DFT results

crystal	space group	measured	theory	volume per atom [Å³ per atom]
Rb<sub>2</sub>RaCd<sub>2</sub>O<sub>4</sub> (rubidium radium cadmium oxide)	C2/m, monoclinic	-	r2SCAN meta-GGA	22
PbPtNpO<sub>6</sub> (lead platinum neptunium oxide)	P-31c, trigonal	-	r2SCAN meta-GGA	15
NiSi(BO<sub>3</sub>)<sub>2</sub>	R-3, rhombohedral	-	r2SCAN+U	8
Ca<sub>2</sub>Co(CN)<sub>2</sub>	Ibam, orthorhombic	-	r2SCAN meta-GGA	12
Na<sub>4</sub>PuO<sub>4</sub> (sodium plutonium oxide)	C2/m, monoclinic	-	r2SCAN meta-GGA	15
GaPuCl<sub>5</sub> (gallium plutonium chloride)	C2/c, monoclinic	-	r2SCAN+rVV10	30
Ti<sub>3</sub>CrNi<sub>12</sub> intermetallic	P4/mmm, tetragonal	-	r2SCAN meta-GGA	11
C16H14N4NiO6S4	P-1	volume = 10.98 Å³/atom (100 K, diffraction)	r2SCAN+rVV10	11
Hf<sub>3</sub>CSe<sub>3</sub>	P2<sub>1</sub>/m, monoclinic	-	r2SCAN meta-GGA	19
C<sub>15</sub>H<sub>15</sub>ClCuN<sub>3</sub>	Cmc2<sub>1</sub>, orthorhombic	-	r2SCAN+rVV10	11
RbCrMoF<sub>6</sub> (rubidium chromium molybdenum fluoride)	C2/c, monoclinic	-	r2SCAN+U	18
C<sub>16</sub>H<sub>11</sub>N<sub>3</sub>	P-1, triclinic	volume = 9.89 Å³/atom (293 K, diffraction)	r2SCAN+rVV10	10
LiScPu2S4	#10	-	r2SCAN meta-GGA	20
Tb<sub>3</sub>Cu<sub>4</sub>Ge<sub>4</sub> (terbium copper germanide)	Immm, orthorhombic	volume = 17.64 Å³/atom (diffraction)	r2SCAN meta-GGA	18
NaCoH<sub>2</sub>BP<sub>2</sub>O<sub>9</sub>	P2<sub>1</sub>/c, monoclinic	-	r2SCAN+U	11
Y<sub>4</sub>GeCSb	Cmcm, orthorhombic	-	r2SCAN meta-GGA	25
RbCu2Br2Cl	Cmcm	-	r2SCAN+rVV10	26
PdV<sub>4</sub>S<sub>8</sub> (palladium vanadium sulfide)	P6<sub>3</sub>/mmc, hexagonal	-	r2SCAN meta-GGA	17
V2Pd8Ge	Immm	-	r2SCAN meta-GGA	15
Tl<sub>2</sub>Y<sub>4</sub>Cu<sub>4</sub>S<sub>9</sub> (thallium yttrium copper sulfide)	C2/m, monoclinic	-	r2SCAN meta-GGA	21
Ti2V11	R-3m	-	r2SCAN meta-GGA	14
BiMgO(PO<sub>4</sub>)	P2<sub>1</sub>/c, monoclinic	-	r2SCAN meta-GGA	13
Ti3NbC2	R-3m	-	r2SCAN meta-GGA	13
Nb<sub>3</sub>Fe<sub>8</sub>Pt intermetallic	P3m1, trigonal	-	r2SCAN meta-GGA	13